Computed values

We ran DFT-HSE06 on TiSi3C4 [#156] and found that its formation energy is -0.21 eV per atom.
We ran r²SCAN+U on V2P2O7 [#15] and found that its formation energy is -2.46 eV per atom.
We ran revTPSS on Na2AgPS4 [#31] and found that its formation energy is -0.62 eV per atom.
When TiNb3 [#166] is calculated with DFT-r2SCAN, the formation energy is 0.02 eV per atom.
We ran DFT-r2SCAN on ScTeS [P-1] and found that its formation energy is -1.49 eV per atom.
We ran DFT-r2SCAN on HfTa7Ge8As7Se [#6] and found that its formation energy is -0.45 eV per atom.
We ran DFT-r2SCAN on CaNi2CuZn2 [#65] and found that its formation energy is -0.24 eV per atom.
We ran r²SCAN+rVV10 on CsRbMgCd2Te4 [Pbam] and found that its formation energy is -0.96 eV per atom.
We ran DFT-r2SCAN on strontium titanium oxide (SrTiO3) [#161] and found that its formation energy is -3.45 eV per atom. As measured, SrTiO3 (Pm-3m) has a formation enthalpy of -1671 kJ/mol, or -3.463 eV/atom (298 K, Kubaschewski's thermochemical tables).
When ZrHgTl6 [P4mm] is calculated with DFT-r2SCAN, the formation energy is 0.00 eV per atom.
We ran DFT-r2SCAN on MgHfAgB3 [#164] and found that its formation energy is -0.57 eV per atom.
We ran r²SCAN+rVV10 on half-Heusler LiCdSb and found that its formation energy is -0.45 eV per atom.
When Sr3Ca6Sn2GeS12 [#25] is calculated with r²SCAN+rVV10, the formation energy is -1.94 eV per atom.
When YScTe2SeS [#2] is calculated with DFT-r2SCAN, the formation energy is -1.58 eV per atom.
When ZrRhAs [#216] is calculated with DFT-r2SCAN, the formation energy is -1.16 eV per atom.
When distrontium cerium oxide (Sr2CeO4) [#55] is calculated with DFT-r2SCAN, the formation energy is -3.33 eV per atom.